Within HSE06, rhombohedral La<sub>2</sub>NiZnO<sub>6</sub> [R-3, No. 148] is found to have a calculated E<sub>g</sub>^dir of 2.581 eV.
Within B3LYP, tetragonal BeHg<sub>3</sub>S<sub>4</sub> [I-42m, No. 121] is found to have a calculated E<sub>g</sub>^dir of 1.665 eV.
Mg2C3 [Pnnm] was studied in DD-PBE0, where its calculated E<sub>g</sub>^dir equals 3.813 eV.
Within HSE06, rhombohedral Pb<sub>3</sub>Cd<sub>2</sub>Te<sub>5</sub> [R-3m, No. 166] is found to have a calculated E<sub>g</sub>^dir of 1.274 eV.
tetragonal Pb<sub>3</sub>Hf<sub>2</sub>S<sub>7</sub> [I4/mmm, No. 139] was studied in LAK, where its calculated E<sub>g</sub>^dir equals 1.806 eV.
monoclinic Ag<sub>2</sub>CdGeS<sub>3</sub>Se [Cm, No. 8] was studied in SCAN+rVV10, where its calculated E<sub>g</sub>^dir equals 0.625 eV.
Within LDA, cubic cesium hexachloroniobate(V) [F-43m, No. 216] is found to have a calculated E<sub>g</sub>^dir of 1.901 eV.
Within GW (G0W0 from r2SCAN), orthorhombic ordered Cd<sub>0.6</sub>Hg<sub>0.4</sub>S [Imm2, No. 44] is found to have a calculated E<sub>g</sub>^dir of 1.120 eV.
Within PBEsol, monoclinic LaY<sub>2</sub>Sc<sub>3</sub>O<sub>9</sub> [Cm, No. 8] (on the lattice of LaY2Lu3O9) is found to have a calculated E<sub>g</sub>^dir of 3.331 eV.
orthorhombic Cd<sub>3</sub>CaO<sub>4</sub> [Cmmm, No. 65] (on the lattice of Sr3CaO4) was studied in PBE0, where its calculated E<sub>g</sub>^dir equals 1.531 eV.
tetragonal AuGaS<sub>2</sub> [I-42d, No. 122] was studied in r2SCAN, where its calculated E<sub>g</sub>^dir equals 0.330 eV.
monoclinic ordered CuBS<sub>1.5</sub>Se<sub>0.5</sub> [Pc, No. 7] (+3% uniaxial strain along [100], other dimensions held) was studied in PBEsol, where its calculated E<sub>g</sub>^dir equals 1.506 eV.
TlSe-type In<sub>0.5</sub>Ga<sub>0.5</sub>Se (+1.2% biaxial strain in the (001) plane) was studied in HSE06, where its calculated E<sub>g</sub>^dir equals 0.403 eV, its strain energy E<sub>s</sub> equals 1.238 meV per atom and its average in-plane normal stress (+ tensile, − compressive) equals 0.620 GPa.
monoclinic magnesium orthostannate [C2/m, No. 12] was studied in PBEsol, where its calculated E<sub>g</sub>^dir equals 2.761 eV.
Within LDA, monoclinic SbAsTe<sub>3</sub> [C2/m, No. 12] (remark: doubtful: the gap is so narrow that the bands may be crossed or inverted) is found to have a calculated E<sub>g</sub>^dir of 0.174 eV.
Within LDA, rhombohedral zinc orthovanadate [R-3m, No. 166] (-1% biaxial strain in the (0001) plane) is found to have a calculated E<sub>g</sub>^dir of 2.874 eV. In the lab, unstrained Zn3V2O8 (Cmce) shows a band gap of 2.96 eV (powder, UV-vis absorption edge with integrating sphere).
tetragonal ordered Mg<sub>0.2</sub>Zn<sub>0.8</sub>S<sub>0.6</sub>Se<sub>0.4</sub> [I-4m2, No. 119] was studied in r2SCAN, where its calculated E<sub>g</sub>^dir equals 2.564 eV.
Within SCAN+rVV10, monoclinic SrSi<sub>4</sub>O<sub>9</sub> [C2, No. 5] is found to have a calculated E<sub>g</sub>^dir of 5.332 eV.
Within PBEsol, Mn2SnSe4 [I-42m] is found to have a calculated E<sub>g</sub>^dir of 0.789 eV.
Be2Cd3SSe4 [I-4m2] (+1.5% biaxial strain in the (001) plane) was studied in GW (G0W0 from PBEsol), where its calculated E<sub>g</sub>^dir equals 1.869 eV.
monoclinic C<sub>4</sub>H<sub>3</sub>N<sub>3</sub> [Pc, No. 7] (at 1.5 GPa) was studied in mTASK, where its calculated E<sub>g</sub>^dir equals 5.314 eV.
tetragonal ordered Sn<sub>0.25</sub>Ge<sub>0.5</sub>Si<sub>0.25</sub>Se<sub>2</sub> [P-4, No. 81] (+1% biaxial strain in the (100) plane, other dimensions held) was studied in HSE12, where its calculated E<sub>g</sub>^dir equals 3.031 eV.
tetragonal AgAlSnSe<sub>4</sub> [I-4, No. 82] was studied in HSE03, where its calculated E<sub>g</sub>^dir equals 1.982 eV.
Within HSE06, hexagonal Ba<sub>3</sub>Ti<sub>2</sub>O<sub>3</sub>S<sub>4</sub> [P6<sub>3</sub>, No. 173] is found to have a calculated E<sub>g</sub>^dir of 2.096 eV.
orthorhombic ordered Ga<sub>0.5</sub>Al<sub>0.5</sub>P<sub>0.5</sub>As<sub>0.5</sub> [Pmm2, No. 25] was studied in LDA, where its calculated E<sub>g</sub>^dir equals 1.437 eV.
Within DD-r2SCANH, rhombohedral Lu<sub>8</sub>O<sub>8</sub>H<sub>7</sub>F [R3m, No. 160] (at 15 GPa) is found to have a calculated E<sub>g</sub>^dir of 5.188 eV.
Within r2SCANh, rhombohedral C<sub>6</sub>F<sub>15</sub>P [R-3, No. 148] (at 1.5 GPa) is found to have a calculated E<sub>g</sub>^dir of 6.052 eV.
Within PBEsol, monoclinic ordered YAgSe<sub>0.75</sub>S<sub>0.25</sub>Te [Pm, No. 6] is found to have a calculated E<sub>g</sub>^dir of 1.536 eV.
Within HSE06, the lithium iridium selenide LiIrSe2 [P-3m1, no. 164] (at a pressure of 4 GPa) is found to have a calculated E<sub>g</sub>^dir of 1.771 eV.
Within HSE06, tetragonal Pb<sub>3</sub>Hg<sub>2</sub>S<sub>5</sub> [I4/mmm, No. 139] is found to have a calculated E<sub>g</sub>^dir of 1.189 eV and an orientationally averaged effective hole mass (harmonic average) of 0.387 m_e.
Sc6SeTe8 [P3m1] (+2% biaxial strain in the (0001) plane, other dimensions held) was studied in LDA, where its calculated E<sub>g</sub>^dir equals 0.970 eV.
Within HSE12, hexagonal Bi<sub>2</sub>Si<sub>3</sub>S<sub>9</sub> [P6<sub>3</sub>/m, No. 176] is found to have a calculated E<sub>g</sub>^dir of 3.126 eV.